PBE0 gives Ba₉Si₁₂O₁₅(CN₂)₆N₈ in P1 an E_f of -1.78 eV/atom.
r²SCAN predicts that Pt₃IrS₈ in P2/m has an E_f of -0.45 eV/atom.
r2SCAN+U predicts that NaTaMoO6 in P1 has an E_f of -2.47 eV/atom.
r²SCAN predicts that LaGe₅ in Immm has an E_f of -0.27 eV/atom.
In the lab, GaAs (zincblende, F-43m) shows a formation enthalpy of -74 kJ/mol. r2SCANh gives WZ GaAs an E_f of -0.47 eV/atom.
r²SCAN predicts that ReRuOs in Ama2 has an E_f of -0.08 eV/atom.
r²SCAN gives LiAg2SbS4 in Pmn21 an E_f of -0.45 eV/atom.
r²SCAN predicts that MnGa₂Sn in P2₁/c has an E_f of 0.01 eV/atom.
r²SCAN gives ZnAl₃ZrN₅ in P2₁ an E_f of -1.37 eV/atom.
r2SCAN+rVV10 predicts that Sr2SiS4 in Fddd has an E_f of -1.77 eV/atom.
r²SCAN gives Ce₂CdN₂Se₂ in P4₂/nmc an E_f of -1.56 eV/atom.
r²SCAN gives Sc₃MgAl₁₂ in Im-3m an E_f of -0.34 eV/atom.
r2SCAN+U gives CaNi₂O₃(O₂) in Pmmn an E_f of -1.35 eV/atom.
r²SCAN gives BaAg9 in P-31m an E_f of -0.01 eV/atom.
r²SCAN gives YPd₂Sn in Fm-3m an E_f of -0.89 eV/atom.
r²SCAN predicts that Pt₂Au₄Ga in Cmmm has an E_f of -0.18 eV/atom.
r²SCAN gives Li2Ca6Sc4O11 in Pmmm an E_f of -2.97 eV/atom.
r²SCAN predicts that La₃CCl₃ in I4₁32 has an E_f of -1.82 eV/atom.
GGA-PBEsol predicts that Mo₂Si in P6₂22 has an E_f of -0.37 eV/atom.
r2SCAN+rVV10 gives CsRb₂VTe₄ in Pnma an E_f of -0.96 eV/atom.
r²SCAN predicts that V₂Os₇C in R3m has an E_f of -0.17 eV/atom.
Measurements on YSn3 (Pm-3m) find a formation enthalpy of -209.2 kJ/mol (calorimetry). r²SCAN predicts that AuCu3-type YSn3 in Pm-3m has an E_f of -0.40 eV/atom.
r²SCAN gives NaCaN₄ in I4₁/amd an E_f of -0.35 eV/atom.
r²SCAN gives Nd₃Ni₂TaO₉ in P2₁/c an E_f of -2.94 eV/atom.